Compound & Space group & System & Functional & Remark & Result & observed \\
\hline
tetragonal Mg4Na2Cs2Sb3As & I4mm & - & PBEsol & - & hole effective mass (harmonic mean over directions) 0.488 m_e; modulus of rigidity (Hill average) 9.04 GPa; isotropic Young's modulus in the Voigt–Reuss–Hill (VRH) scheme 23.32 GPa; single-crystal elastic constant C11 44.39 GPa; single-crystal elastic constant C12 12.18 GPa & - \\
rhombohedral IrAgCuBr6 & R3 & under biaxial strain of -2.4% in the (0001) plane & LDA & - & calculated Eg 0.0 eV & - \\
rhombohedral InHfS2 & R-3m & - & MS1 & - & near-Fermi-level density of states (DOS, window half-width ≈ 0.2 eV) 0.397 states/eV per atom; mean Fermi speed 6.220 10⁵ m/s & - \\
Sc3Ir2Ag3 & P-62m & - & LDA (VWN) & - & near-Fermi-level density of states (DOS, window half-width ≈ 0.2 eV) 0.479 states/eV per atom & - \\
tetragonal Be4CsAs3 & P4/mmm & - & r2SCAN & - & average electron effective mass 0.36 m_e & - \\
orthorhombic Rh4Zr3Ti & Pmmm & - & PET-OMat-S (machine-learned potential) & - & V/N 17 Å^3/atom & - \\
hexagonal Ni5Sc & P6/mmm & - & vdW-DF-C09 & doubtful: the smearing may have much effect on the result & near-Fermi-level density of states (DOS, window half-width ≈ 0.2 eV) 1.245 states/eV per atom; largest local spin magnetic moment μ_spin 0.001 μB & - \\
tetragonal SnUO4 & I41/amd & - & HSE06 & - & calculated Eg 1.1 eV & - \\
monoclinic Zr3Hf3Y4O18 & Cm & at 5 gigapascals & PBEsol & - & calculated direct gap Eg,dir 2.848 eV & - \\
TiSi3VC5 & P3m1 & - & RPA@r²SCAN & - & formation energy -0.1 eV atom⁻¹ & - \\
orthorhombic Hf2PbBaO6 & Pmm2 & - & vdW-DF-cx & - & average electron effective mass 0.94 m_e & - \\
K2NiF4-type Ca2SiO4 & - & - & LDA & - & K0 184 GPa & Ca2SiO4 (P21/c): bulk modulus = 103 GPa (powder) \\